Task: estimate the AM05 result for rock salt thallium(I) chloride (#225) ((110)-plane biaxial strain: +1%).
Answer: volume 33.6 Å³ per atom
As measured, unstrained TlCl (Pm-3m) has a volume of 29.68 Å³/atom (diffraction).

Task: estimate the rev-vdW-DF2 result for HfZrSTeSe2 (#6) ((100)-plane biaxial strain: -0.75%).
Answer: volume 25.6 Å³ per atom